Calculated properties

| Formula | Symmetry | System | Method | Remark | Result | experiment |
|---|---|---|---|---|---|---|
| Al₂O₃(11̄02) (α phase, hydroxylated, terminal OH: 4.1 nm⁻², bridging OH: 4.1 nm⁻²) | - | Si atom (in C3H9Si; bonded to 3 C, and to O of the surface) of the adsorbed product of the step O-H* + SiMe3(NMe2) → O-SiMe3* + HNMe2, adsorbed at a surface density of 0.82 × 10¹⁴ per cm² | r2SCAN ΔSCF on r2SCAN+rVV10 geometries | not checked against measurements; the product may have lower forms | Si 2p3/2 XPS chemical shift vs. Si bonded to N and 3 C in gas-phase DMATMS -0.72 eV; initial-state part of the Si 2p3/2 shift (relative to Si bonded to N and 3 C in gaseous SiMe3(NMe2)) -0.06 eV; final-state (screening) part of the Si 2p3/2 shift (relative to Si bonded to N and 3 C in gaseous SiMe3(NMe2)) -0.66 eV | - |
| reaction Al(CH3)2Cl* → Al(CH3)2* + Cl* on Al-terminated γ-TiAl(110) precovered with 8.8 Cl per nm² | - | 1.37 nm² surface supercell | rev-vdW-DF2 | the barrier may be far too high, as the path may not begin at the reactant's lowest pose; the surface itself rearranges; counts from the reactant's rearranged layer; the search may have missed a lower arrangement of the layer; may include a further rebuilding of the surface; the layer is metastable; getting through the layer probably has a higher barrier | TS Al···Cl distance (bond cleavage) 2.94 Å; transition-state imaginary-mode wavenumber with immobile slab atoms, sign dropped 73 cm⁻¹; q_Bader(ads) at the TS -1.06 e; ZPE correction to Ea,fwd 0.03 eV | - |
| Al(iPr-amd) adsorbed on Al-terminated θ-CuAl2(001) | - | iPr-amd: N,N'-diisopropylacetamidinate | rev-vdW-DF2 | this method missed its lab check | formation energy relative to Al(s), CH₄(g), NH₃(g) and H₂(g) 5.17 eV | - |
| Al(N(CH₃)₂)F adspecies on (110)-oriented, aluminum-terminated Al₃Ta | - | - | rev-vdW-DF2 | - | q_ads (Bader) -0.34 e; adsorption-induced work function change at a coverage of one adsorbate per 1.4 nm² -0.13 eV; highest unscaled harmonic adsorbate frequency ω_max 2976 cm⁻¹ | - |
| gas-phase dissociative electron attachment e⁻ + MeCp → C6H6 (SMILES CC1=CC=C[C]1) + H⁻ | - | parent molecule: methylcyclopentadienyl radical | CCSD(T)//ωB97X-D3(BJ) | not checked against measurements | thermochemical threshold at 0 K 4.13 eV | - |
| amorphous In-Ga oxide (In:Ga = 1:2) | - | In atom (with a share of the trapped electrons; neighbours O at 2.22, 2.27, 2.29, 2.31, 2.35 and 2.44 Å; nearest metal Ga at 2.62 Å; 2.78 Å from the defect) at interstitial H (charge -1; as a hydroxyl; nearest metals Ga at 2.3 Å, Ga at 2.6 Å, Ga at 2.7 Å, In at 2.8 Å and Ga at 3.1 Å) | HSE06 ΔSCF on r2SCAN geometries | not checked against measurements; a learned potential made the glass; metals trap two of the electrons, and in HSE06 such forms are almost never as stable as charge +1; includes a lasting rearrangement of the glass; without the cell's charged background, about 0.2 eV higher per unit of positive charge | In 3d core-level shift (CLS) from the mean In binding energy in the pristine film -0.49 eV | - |
| bare WC(0001), ending in W | - | tetrakis(dimethylamido)hafnium adsorbed, A = 0.88 nm², P = 10 Pa | transition-state theory on rev-vdW-DF2//r2SCAN+rVV10 | not checked against measurements | log10 of the fractional coverage of physisorbed or chemisorbed intact molecules in equilibrium with the gas at 250 °C, not counting reactions 0.0 | - |
| 4H-SiC | - | complex of an O substitutional on C and an O substitutional on C (OC–OC), 4H polytype, charge +1, spin 1/2, on the hexagonal site of C and the hexagonal site of C, about C1 symmetry, nucleus: O with 2 Si at 1.68 to 1.71 Å, part of the defect, 2.32 Å from the atom with the most spin | HSE | this charge is never the stable one; the sign means little, as η is near 1 | CQ(¹⁷O) 4.78 MHz; η_EFG 0.93 | - |
| non-crystalline In–Ga–Zn oxide with [In]:[Ga]:[Zn] = 4:2:3 | - | H atom (of a hydroxyl; nearest O at 0.996 and 1.60 Å; its O has Zn at 2.12 Å (which has 5 O), In at 2.24 Å (6 O), In at 2.31 Å (6 O)) at interstitial H (charge -1; as a hydroxyl; nearest metals In at 2.3 Å, In at 2.5 Å, Zn at 2.5 Å, In at 2.6 Å and In at 2.8 Å) | HSE06 on r2SCAN geometries | such values missed their lab check, which had only other elements; a learned potential made the glass; metals trap two of the electrons, and in HSE06 such forms are almost never as stable as charge +1 | ²H C_Q 0.194 MHz; quadrupolar asymmetry 0.08 | - |
| Fe adatom on suspended graphene with a double vacancy in which 4 of the edge carbons are substituted by O | - | - | rev-vdW-DF2 on r2SCAN+rVV10 geometries | the same calculation in r2SCAN+rVV10 missed its lab check; a lower state that displaces an atom of the sheet isn't counted | maximum binding energy over all sites, relative to the free atom (positive = bound) 1.51 eV; most favourable site energy, adatom on the perfect sheet taken as zero -0.97 eV | - |
| organosilicate glass (SiCOH) in porous form (methyl:Si = 2:3, cell formula Si₂₇C₁₈O₄₅H₅₄) | - | one NH3 molecule, one amorphous cell, at the diffusion path's bottleneck, nearest atom 2.65 Å from its center in the gas-free matrix, minimum penetrant–matrix distance N–H 2.60 Å | r2SCAN on r2SCAN+rVV10 geometries | not checked against measurements; the glass is a bond-switching model | activation energy for permeation, from the gas phase to the top of the easiest path through the glass -0.13 eV; migration barrier from the lowest-energy site to the highest saddle point on the most favorable path through the glass 0.09 eV | - |
| a-In-Zn-O (cation ratio In:Zn = 1:3) | - | Zn atom (bonded to 4 O; 3.19 Å from the defect) at interstitial H (charge -1; as a hydroxyl; nearest metals Zn at 2.3 Å, Zn at 2.4 Å, In at 2.7 Å, Zn at 2.7 Å and Zn at 2.8 Å) | LAK on r2SCAN geometries | such values missed their lab check; a learned potential made the glass; it may ionize in a larger cell; metals trap two of the electrons, and in HSE06 such forms are almost never as stable as charge +1 | ⁶⁷Zn quadrupolar coupling constant C_Q -25.0 MHz | - |
| polar orthorhombic (Pca21) ZrO2 with Sr on 3.12% of the cation sites and compensating vacancies on 1.56% of the O sites | - | (111) film at -3% biaxial strain, one quasi-random Zr31SrO63 cell, single domain, axis 1 the long one and 3 along the polarization as counted from fluorite | LDA | not checked against measurements | piezoelectric strain coefficient d33,f of a clamped thin film, normal to the film plane -6.56 pm/V | - |
| isolated slab with 6 metal-atom layers built from bulk P42/nmc HfO₂ in the (110) orientation | - | top and bottom surfaces each with 2 HF added per 26 Å², Miller indices of the 3.6 × 3.6 × 5.2 Å cell | r2SCAN+rVV10 | the same calculation in HSE06 missed its lab check; it may have no barrier to the lower form; sensitive to the arrangement of H; only metastable; the k-mesh can miss a band edge | bulk-referenced ionization potential (average of the two surfaces) 7.47 eV | - |
| H-transfer step from adsorbed CH₃C to the Ru(0001) surface, CH₃C* → CH₂C* + H* | - | - | optB88-vdW//rev-vdW-DF2 | not checked against measurements | reaction energy with each species adsorbed separately -0.01 eV | - |
| low quartz (SiO₂) | - | P substitutional on O (PO), charge 0, spin 1/2, about C1 symmetry, nucleus: O with 2 Si at 1.61 to 1.62 Å, 3.35 Å from the atom with the most spin | r2SCAN on HSE06 geometries | - | CQ(¹⁷O) -5.19 MHz; Voronoi spin population of the atom 0.022 electrons | - |
| the gas-phase dissociative electron attachment e⁻ + ReOCl → ReCl⁻ + O | - | - | r2SCAN-D4//ωB97X-D3(BJ) | not checked against measurements; includes a large, rough spin-orbit shift | thermochemical threshold at 0 K 5.54 eV | - |
| gaseous SnClBr3⁻ | - | doublet, anion of: tribromochlorotin | ωB97X-D3(BJ) | - | Sn–Cl interatomic distance 2.384 Å; minimum center–ligand bond length r(Sn–Br) 2.544 Å; longest Sn–Br distance from the central atom to a ligand 2.648 Å; smallest Br–Sn–Br bond angle 104 degrees; largest bromine–tin–bromine bond angle 142 degrees; angle Br-Sn-Cl 100 degrees | - |
| the gas-phase dissociative ionization e⁻ + c-C5H10 → C5H9 (SMILES [CH]1CCCC1) + H⁺ + 2 e⁻ | - | parent molecule: cyclopentane | r2SCAN-D4//ωB97X-D3(BJ) | - | thermochemical threshold at 0 K 17.41 eV | - |
| Gd-substituted wurtzite Ga₀.₇₅Sc₀.₂₅N (2.08% cation-site substitution) | - | stress-free, one Ga₃₅Sc₁₂GdN₄₈ SQS, homogeneous ferroelectric reversal along the path through the layered-hexagonal nonpolar reference | LDA | not checked against measurements | polarization switching barrier 243.9 meV per formula unit; ΔE(reversed − initial), same dopant site occupancy 4.9 meV per formula unit | - |
| the reactant complex of the gas-phase oxidative addition Ir(C2H4)(acac) + HCl → IrH(C2H4)(acac)Cl | - | singlet; acac: acetylacetonate | r2SCAN-D4//ωB97X-D3(BJ) | not checked against measurements | ΔH_298 with respect to the isolated reactants -96.3 kJ/mol | - |
| ScAl7N8 | Cm | Zn on Al's site, an ordered alloy, on the 2a site with 4 N neighbours at a mean 1.91 Å | HSE | not checked against measurements | E_ZPL (electron capture, initial charge 0) 4.36 eV; reorganization energy for electron capture by the q = 0 defect 0.62 eV; mean phonon energy ħω for electron capture at q = 0 73 meV; lower bound on the Huang–Rhys factor S for electron capture in charge state 0 8.5; classical nonradiative multiphonon (NMP) barrier for electron capture in charge state 0 5.68 eV; emission maximum assuming radiative electron capture by a center of charge 0 3.74 eV | - |
| a-In-Ga-O (cation ratio In:Ga = 1:1) | - | In atom (with a share of the trapped electrons; neighbours O at 2.12, 2.16, 2.20 and 2.24 Å; nearest metal In at 2.87 Å; 2.98 Å from the defect) at interstitial H (charge -1; as a hydroxyl; nearest metals In at 2.7 Å, In at 2.7 Å, Ga at 2.9 Å, In at 3.0 Å and In at 3.0 Å) | r²SCAN | not checked against measurements; a learned potential made the glass; metals trap two of the electrons, and in HSE06 such forms are almost never as stable as charge +1; without the cell's charged background, about 0.2 eV higher per unit of positive charge; with the core hole its sign may differ | In 1s XPS binding energy shift (initial-state approximation) referenced to the mean of all In sites in the defect-free film 0.10 eV; In 1s BE shift (initial state only, same atom, defective minus pristine) -0.14 eV | - |
| wz-AlN:Zn,Zr with 8.33% Zn and 8.33% Zr as percentages of all cation sites | - | (0001) film, -3% biaxial strain, one Al₄₀Zn₄Zr₄N₄₈ SQS | GGA-PBEsol | the same calculation in r2SCAN+rVV10 missed its lab check | ε∞ perpendicular to c 5.10; ε∞ (E ∥ c) 5.49 | - |
| the aqueous cleavage of the Si-O bond of Si(CH3)2(OH)-OSi(OH)3 (a cluster model of a low-k organosilicate) by water (helped by H3PO4) | - | 3 further explicit waters, etchant at 1 mol/L, associative path | ωB97M-V/C-PCM//B3LYP-D4 | this method missed its lab check; the change with temperature is unreliable | per-bond log10 TST rate (rate in s⁻¹) for 1 M etchant at T = 80 °C -4.1; per-bond log10 TST rate (rate in s⁻¹) for 1 M etchant at T = 160 °C -3.0 | - |
| D022 NbPd₃ | I4/mmm, tetragonal | - | GGA-PBEsol | - | lattice parameter along the a axis 3.8777 Å; lattice parameter c 7.9644 Å | a = 3.87, c = 7.96 Å (diffraction) |
| the reaction HCOO* → CO2* + H* on Rh(211) | - | - | optB88-vdW//rev-vdW-DF2 | not checked against measurements | reaction energy with each species adsorbed separately 0.17 eV | - |
| atomic Ni adsorbed on Al/Ni-terminated NiAl(110) precovered with 7.5 Al(CH3) per nm² | - | 0.94 nm² surface supercell | optB88-vdW//rev-vdW-DF2 | the same calculation in rev-vdW-DF2 missed its lab check on clean surfaces | formation energy relative to the Ni bulk phase -0.45 eV; ΔΔE_ads vs. clean surface (positive = weaker binding) -1.37 eV | - |
| reaction of HF with GeH(SiH₃)(OH)–SiH₃ (model compound for SiGe) that cleaves the Ge–Si linkage in aqueous solution | - | explicit solvation by 3 further H2O, 1 mol dm⁻³ etchant, by an associative mechanism | r2SCAN-D4/SMD//B3LYP-D4 | this method missed its lab check; ωB97M-V's barriers for Ge and SiGe are far above those from measured etch rates | Gibbs energy of activation at 25 °C taken as the largest increase from the reactants or any preceding minimum 148.8 kJ/mol; per-bond log10 TST rate (rate in s⁻¹) for 1 M etchant at T = 25 °C -13.3 | - |
| gaseous Zn(OH)(acac) | - | name: (acetylacetonato)(hydroxo)zinc | r2SCAN-D4//ωB97X-D3(BJ) | not checked against measurements | first vertical ionization energy 8.60 eV; ionization energy (adiabatic) 8.45 eV; electron affinity E(optimized neutral) − E(optimized anion) 0.47 eV; VDE (anion) 0.70 eV | - |
| interstitial H near the interface of amorphous HfO2 on amorphous InGa3Zn2O8 | - | 0.2 Å into the amorphous InGa3Zn2O8 from interface 1, bonded to 1 O at charge +1, bonded to 1 Hf + 1 Zn at charge -1 | TASK | one site in one model; the same calculation in HSE06 missed its lab check | effective correlation energy U_eff at charge state 0 -3.77 eV | - |
| Mo(110) (clean surface) | - | MoO2Cl2 adsorbed on a full inhibitor layer of hexafluoroacetylacetone (enol) (bound by Hhfac → C5HO2F6* + ½ H2; 2.6 per nm²), less one molecule per cell,, 1.54 nm² surface unit cell | transition-state theory on rev-vdW-DF2//r2SCAN+rVV10 | not checked against measurements; with estimated vibrations | Arrhenius desorption activation energy of the intact molecule at 400 °C 3.20 eV; base-10 logarithm of the rate constant for desorption of the intact molecule in s⁻¹ at 250 °C -12.7; base-10 logarithm of the rate constant for desorption of the intact molecule in s⁻¹ at 400 °C -5.8; base-10 logarithm of the rate constant for desorption of the intact molecule in s⁻¹ at 550 °C -1.5 | - |